{"formula": "VW3C4", "sg": "P63/mmc", "xc": "HSE06", "calculated band gap [eV]": 0.00}
{"formula": "tetragonal VAl2O4", "sg": "No. 91", "xc": "HSE06", "calculated band gap [eV]": 3.20}
{"formula": "rhombohedral In3ClF2", "sg": "No. 146", "xc": "an optimally tuned hybrid with spin-orbit coupling", "calculated band gap [eV]": 2.55}
{"formula": "tetragonal Al30Nb3Ta2Zr4Hf", "sg": "No. 107", "xc": "PBEsol", "calculated band gap [eV]": 0.00}
{"formula": "chalcopyrite BeGeN2", "xc": "TASK", "calculated band gap [eV]": 4.40, "experimental value": "BeGeN2 (Pmc21): band gap = 4.9 eV (powder, diffuse reflectance)"}
{"formula": "BeGa2GeN4", "sg": "Pmn21", "xc": "HSE06", "calculated band gap [eV]": 4.00}
{"formula": "trigonal Ta7C3", "sg": "No. 147", "xc": "r²SCAN", "calculated band gap [eV]": 0.00}
{"formula": "δ-tungsten carbide", "xc": "HSE06", "calculated band gap [eV]": 0.00, "experimental value": "band gap = 0 eV (a metal, no gap)"}
{"formula": "MgVO2", "sg": "R-3m", "xc": "HSE06", "calculated band gap [eV]": 3.25}
{"formula": "tetragonal AlFeNa2O4", "sg": "No. 76", "xc": "r2SCAN+U", "calculated band gap [eV]": 3.78}
{"formula": "Hg4InGa7O16", "sg": "R-3m", "xc": "HSE06", "calculated band gap [eV]": 2.08}
{"formula": "tetragonal Fe2LaRaO5", "sg": "No. 123", "xc": "HSE06", "calculated band gap [eV]": 1.40}